{"compound": "GaAl4P5", "space_group": "Cm", "method": "PBEsol", "minimum distance from Al to its nearest neighbors [angstrom]": 2.366, "distance from aluminum to the furthest atom in its first coordination sphere [angstrom]": 2.369}
{"compound": "Al4C2Si", "space_group": "R3m", "method": "PET-MAD-S 1.6 (machine-learned potential)", "elastic constant C44 [GPa]": 18.19}
{"compound": "orthorhombic W₃GeSi₅", "space_group": "Fmm2, No. 42", "method": "r2SCAN", "remark": "doubtful: the average over energy may be far from the value at the Fermi level itself, and can even change the other way", "average DOS within approximately ±0.2 eV of the Fermi level [states/eV per atom]": 0.073}
{"compound": "γ-SnF2", "space_group": "P41212", "method": "PBEsol", "a-axis lattice constant [angstrom]": 5.049, "c [angstrom]": 8.183, "crystal density [g/cm^3]": 4.990, "mean NN distance [angstrom]": 2.127, "minimum distance from F to its nearest neighbors [angstrom]": 2.127, "distance from fluorine to the furthest atom in its first coordination sphere [angstrom]": 2.324, "lab value": "SnF2 (monoclinic, C2/c): density 4.875 g/cm³ (single crystal, 293 K, X-ray)"}
{"compound": "Ba2F2ClI", "space_group": "P4mm", "system": "+0.5% uniaxial strain along [110]", "method": "PBEsol", "a-axis lattice constant [angstrom]": 4.416, "c [angstrom]": 8.062, "crystal density [g/cm^3]": 5.017, "mean NN distance [angstrom]": 2.868, "minimum distance from I to its nearest neighbors [angstrom]": 3.530, "distance from iodine to the furthest atom in its first coordination sphere [angstrom]": 4.524}
{"compound": "W₂MoS₃Se₃", "system": "nanosheet", "method": "PBE0@PBE", "remark": "doubtful", "conduction band minimum below the vacuum level [eV]": 3.02}
{"compound": "tetragonal ordered MgS₀.₅Se₀.₅", "space_group": "P4̄m2, No. 115", "method": "r²SCAN+D3(BJ)", "Hill shear modulus [GPa]": 19.28, "E_VRH [GPa]": 52.03, "elastic constant C11 [GPa]": 90.91, "elastic constant C12 [GPa]": 32.24, "elastic constant C13 [GPa]": 50.67}
{"compound": "hexagonal Mn₄FeGaO₇", "space_group": "P6₃/mmc, No. 194", "method": "PBE+U", "maximum local spin moment [μB]": 4.560}
{"compound": "β-cristobalite SiO₂", "space_group": "I4̄2d, No. 122", "method": "Vashishta (force field)", "V/N [Å^3/atom]": 14.5, "lab value": "SiO2 (P3221): volume 12.56 Å³/atom (298 K, diffraction)"}
{"compound": "orthorhombic Li₂Nb₃S₆Te", "space_group": "Amm2, No. 38", "method": "LDA", "enthalpy of formation [eV atom⁻¹]": -1.36}
{"compound": "InAuO", "space_group": "Cmme", "system": "at 3 GPa", "method": "PBE", "average DOS within approximately ±0.2 eV of the Fermi level [states/eV per atom]": 0.084}
{"compound": "rhombohedral GaB₄N₃P₂", "space_group": "R3m, No. 160", "system": "+3% (0001) biaxial strain", "method": "PBEsol", "V/N [Å^3/atom]": 9.8}
{"compound": "L10 NiFe", "space_group": "P4/mmm", "system": "-1% biaxial strain in the (001) plane", "method": "PBE", "net magnetization [μB/atom]": 1.66, "lab value": "unstrained NiFe (alloy, Fm-3m): saturation moment per atom 1.64 μB (magnetic induction)"}
{"compound": "monoclinic AgAl", "space_group": "Pm, No. 6", "system": "-1.5% (001) biaxial strain", "method": "PBEsol", "average DOS within approximately ±0.2 eV of the Fermi level [states/eV per atom]": 0.279, "strain energy [meV per atom]": 3.744, "direction-averaged in-plane stress σip (positive for tension) [GPa]": -2.495}
{"compound": "rhombohedral Ga₆BSb₇", "space_group": "R3m, No. 160", "method": "PBE", "V/N [Å^3/atom]": 28.3}
{"compound": "MgAl4SnN6", "space_group": "Cm", "method": "PBEsol", "electron band mass [m₀]": 0.28}
{"compound": "Th2In", "space_group": "I4/mcm", "method": "r2SCAN", "lowest optical phonon frequency at Γ (imaginary shown as negative) [cm-1]": 55.01}
{"compound": "kesterite Cu₂ZnSnSe₄", "system": "-1.2% (001) biaxial strain", "method": "PBE+D3(BJ)", "strain energy [meV per atom]": 1.347, "direction-averaged in-plane stress σip (positive for tension) [GPa]": -0.805}
{"compound": "1T-LiVS₂", "method": "MACE-MPA-0 (machine-learned potential)", "remark": "not the ground state", "V/N [Å^3/atom]": 15.4, "lab value": "volume 15.19 Å³/atom (diffraction)"}
{"compound": "GeBi₂Se₂Te₂", "system": "nanosheet", "method": "PBEsol", "mean NN distance [angstrom]": 2.894, "height difference Δz between the highest and lowest atoms [angstrom]": 10.90, "a-axis lattice constant [angstrom]": 4.141, "Bi-site bond length averaged over the 6 nearest neighbours [angstrom]": 3.072}
{"compound": "β-H₂CdO₂", "system": "-1% (0001) biaxial strain", "method": "r²SCAN+D3(BJ)", "V/N [Å^3/atom]": 9.6, "lab value": "unstrained H2CdO2 (Cm): volume 9.85 Å³/atom (diffraction)"}
{"compound": "trigonal GaYO₃", "space_group": "P3m1, No. 156", "method": "mBJ", "remark": "doubtful", "harmonic mean of the directional hole effective masses [m₀]": 1.108}
{"compound": "monoclinic In₅AlP₆", "space_group": "Cm, No. 8", "method": "PBEsol", "electron band mass [m₀]": 0.08}
{"compound": "orthorhombic LaScInN₃", "space_group": "Imm2, No. 44", "method": "PBEsol", "remark": "doubtful: the gap is so narrow that the bands may be inverted", "harmonic mean of the directional hole effective masses [m₀]": 0.617}